Calculated properties

[r2SCAN] tetragonal CsO₂, under an applied pressure of 2 GPa: volume = 21.5 Å³/atom; vs experiment: CsO2 (I4/mmm) at ambient pressure: volume 24.55 Å³/atom (diffraction)